First-principles data

Formula & Space group & Functional & Result & observed \\
\hline
PbSnPo$_2$ & R-3m, no. 166 & GGA-PBEsol & elastic constant C44 44.88 GPa; Poisson's ratio (Hill average) 0.246; longitudinal speed of sound in a polycrystal 2.956 km/s; transverse speed of sound in a polycrystal 1.716 km/s; elastic Debye temperature 174.5 K & - \\
Mg$_3$Rh$_2$NiIn$_3$ & P-62m, no. 189 & SevenNet-l3i5 (machine-learned potential) & elastic constant C44 24.45 GPa; Poisson's ratio (Hill average) 0.394; longitudinal speed of sound in a polycrystal 4.139 km/s; transverse speed of sound in a polycrystal 1.729 km/s; elastic Debye temperature 221.6 K & - \\
chalcopyrite AgInSe2 & I-42d & SOGGA & elastic constant C44 19.40 GPa; Poisson's ratio (Hill average) 0.385; longitudinal speed of sound in a polycrystal 3.565 km/s; transverse speed of sound in a polycrystal 1.543 km/s; elastic Debye temperature 173.0 K & longitudinal speed of sound = 3.296 km/s (tetragonal chalcopyrite, ceramic, ultrasonic resonance interference), transverse speed of sound = 1.515 km/s (tetragonal chalcopyrite, ceramic, ultrasonic resonance interference), Debye temperature = 138 K (chalcopyrite, single crystal) \\
La$_4$Al$_3$O$_{10}$ & I4/mmm, no. 139 & MACE-MPA-0 (machine-learned potential) & elastic constant C44 111.1 GPa; Poisson's ratio (Hill average) 0.254 & - \\
BeZnSi$_2$As$_4$ & I-4, no. 82 & PET-MAD-S 1.6 (machine-learned potential) & elastic constant C44 66.27 GPa; highest zone-centre vibration of the computed cell 517.0 cm⁻¹; Poisson's ratio (Hill average) 0.216; longitudinal speed of sound in a polycrystal 5.677 km/s; transverse speed of sound in a polycrystal 3.417 km/s; elastic Debye temperature 412.9 K & - \\
CsKO8Cl2 & R-3m & GGA-PBEsol & elastic constant C44 9.19 GPa; Poisson's ratio (Hill average) 0.335; longitudinal speed of sound in a polycrystal 2.701 km/s; transverse speed of sound in a polycrystal 1.345 km/s; elastic Debye temperature 174.4 K & - \\
ZnSn2Bi & R3m & PET-MAD-S 1.6 (machine-learned potential) & elastic constant C44 20.46 GPa; Poisson's ratio (Hill average) 0.372; longitudinal speed of sound in a polycrystal 2.959 km/s; transverse speed of sound in a polycrystal 1.334 km/s; elastic Debye temperature 149.2 K & - \\
TaCoNi$_2$ & I-4m2, no. 119 & EAM (force field) & elastic constant C44 102.9 GPa; Poisson's ratio (Hill average) 0.335; longitudinal speed of sound in a polycrystal 5.105 km/s; transverse speed of sound in a polycrystal 2.542 km/s; elastic Debye temperature 370.7 K & - \\